DFT results

crystal, space group, case, method, remark, result, expt.
Cu, Fm-3m, at 16 GPa, DFT-PBEsol, -, V/N 10 Å³/atom, Cu (Fm-3m) at ambient pressure: volume = 11.81 Å³/atom (diffraction)
SnC, P63mc, -, DFT-PBEsol, -, calculated Eg (direct) 0.836 eV, -
WMoSTe3, P3m1, "biaxial ε∥ = -1%, (0001) plane", PBEsol0, -, calculated bandgap 1.4 eV, -
Ni2PAs, C2/m, +2.4% biaxial strain in the (100) plane, SevenNet-l3i5 (machine-learned potential), -, strain energy per atom 10.15 meV/atom; average in-plane stress (tensile positive) 4.929 GPa, -
CrFeI4, Cm, -, rev-vdW-DF2, -, volumetric mass density 5.502 g/cm3; mean nearest-neighbor separation 2.786 angstrom; a-axis lattice constant 7.029 angstrom; length of lattice vector b 3.961 angstrom; lattice constant c 13.35 angstrom; lattice parameter β (conventional cell) 91.82 °, -
orthorhombic LaTiO3, Pnma, +0.75% biaxial strain in the (001) plane, DFT-PBEsol, "doubtful: the average over energy may be far from the value at the Fermi level itself, and can even change the other way", DOS near EF (about ±0.4 eV) 0.433 states/eV per atom, -
Li2NbBiO6, R3, -, MACE-MPA-0 (machine-learned potential), -, V/N 12 Å³/atom, -
Ta3VO10, Pm, at 6 GPa, WC, -, V/N 12 Å³/atom, -
Cu5AuSn2, Amm2, +0.5% biaxial strain in the (010) plane, DFT (LDA), -, DOS near EF (about ±0.2 eV) 0.247 states/eV per atom, -
Cd2Hg3Se2Te3, Cm, -, DFT-r2SCAN, -, V/N 33 Å³/atom, -
BeCd2S2Se, P3m1, -, DFT-PBE, -, C13 39.83 GPa; C33 120.5 GPa; C44 18.29 GPa; isotropic Poisson ratio (VRH) 0.337; longitudinal sound speed in the polycrystalline material 4.347 km/s; transverse sound velocity vt of the polycrystalline aggregate 2.155 km/s, -
GaAlSb2, P-4m2, "biaxial ε∥ = -1%, (001) plane", RPBE, -, lowest q = 0 optical phonon frequency ν_opt (minus sign if imaginary) 61.18 cm^-1, -
InAl2P3, Pmm2, +2% uniaxial strain along [010], GFN1-xTB (tight binding), -, strain energy per atom 2.347 meV/atom; tension-positive uniaxial stress 1.649 GPa, -
In2AlAs3, Cc, -1% biaxial strain in the (010) plane, DFT-PBEsol, -, harmonic average of the effective mass of holes over crystal directions 0.085 m0; strain energy per atom 1.992 meV/atom; average in-plane stress (tensile positive) -1.209 GPa, -
Ti2Ta3Nb3C4, P3m1, [0001] axis strained uniaxially by -1.5%, DFT-PBEsol, doubtful, DOS near EF (about ±0.4 eV) 0.579 states/eV per atom, -
Ga2AlAsSb2, Imm2, -3% biaxial (001) strain at constant perpendicular cell length, PBE0@PBE, -, calculated Eg (direct) 1.725 eV, -
InAl5P2As4, Pmm2, +2.4% biaxial (010) strain at constant perpendicular cell length, DFT-PBEsol, -, calculated bandgap 1.2 eV, -
AgInFe2Te4, I-42m, "biaxial ε∥ = +1.5%, (001) plane", DFT-PBEsol, -, a-axis lattice constant 6.232 angstrom; lattice constant c 11.95 angstrom; volumetric mass density 6.045 g/cm3; mean nearest-neighbor separation 2.609 angstrom; minimum first-shell distance around Fe 2.550 angstrom; distance from Fe to its farthest first-shell neighbor 2.550 angstrom, -
epsilon-FeSi, P213, -, DFT-PBEsol, -, K0 238 GPa, "bulk modulus = 173 GPa (B20, ultrasonic spectroscopy)"
Zr2PO, R-3m, at 7.5 GPa, revPBE, -, mean magnitude of the group velocity on the Fermi surface 5.329 10⁵ m/s, -
sphalerite (ZnS), -, [110] axis strained uniaxially by +0.5%, HSE06@PBE, -, calculated bandgap 3.1 eV, "unstrained ZnS (F-43m): band gap = 3.7 eV (295 K, optical transmission)"
vacancy-ordered double perovskite Rb2HfCl6, Fm-3m, -, DFT-HSE06, -, calculated bandgap 5.5 eV, -
NiAs-type TiSb, -, [0001] axis strained uniaxially by +1%, PET-OMat-S (machine-learned potential), -, V/N 22 Å³/atom, unstrained TiSb (P63/mmc): volume = 22.91 Å³/atom (diffraction)
GaBN2, P-6m2, -, rev-vdW-DF2, -, effective mass of electrons 0.89 m0, -
ilmenite-type MnSnO3, -, at 6 GPa, SevenNet-0 (machine-learned potential), -, V/N 12 Å³/atom, MnSnO3 (R-3) at ambient pressure: volume = 12.02 Å³/atom (diffraction)
SrNiSi2O6, C2/c, -, PET-OMat-S (machine-learned potential), without LO-TO splitting, highest optical phonon frequency at Γ 997 cm^-1, -
Fe3GeS4O, P-6m2, +1.2% biaxial strain in the (0001) plane, DFT-PBE, -, εzz (z normal to the (0001) plane) -0.415 %, -
MnFePd3Ni3, Pmmm, [010] axis strained uniaxially by +0.8%, DFT-r2SCAN, -, net magnetic moment μ 1.3 Bohr magnetons per atom, -
AuSn8Sb, C222, "biaxial ε∥ = +2.25%, (001) plane", DFT-r2SCAN, -, DOS near EF (about ±0.2 eV) 0.450 states/eV per atom; strain energy per atom 6.308 meV/atom; average in-plane stress (tensile positive) 1.598 GPa, -
CdZn3Te4, Pm, -, DFT-PBEsol, -, volumetric mass density 5.810 g/cm3; mean nearest-neighbor separation 2.642 angstrom; a-axis lattice constant 7.154 angstrom; length of lattice vector b 4.339 angstrom; lattice constant c 7.540 angstrom; lattice parameter β (conventional cell) 90.03 °, -
InAlN2, Cm, -, DFT-PBEsol, -, average distance from the In site to its 4 nearest neighbors 2.132 angstrom, -
ZrTiH2, Pm, +1.5% biaxial (001) strain at constant perpendicular cell length, PET-MAD-S 1.6 (machine-learned potential), -, strain energy per atom 3.873 meV/atom; average in-plane stress (tensile positive) 3.496 GPa, -